Calculated properties

- CaH2 (Fm-3m): r2SCAN meta-GGA V/N 13 Å³ per atom; vs experiment: CaH2 (Pnma): volume = 11.98 Å³/atom (diffraction)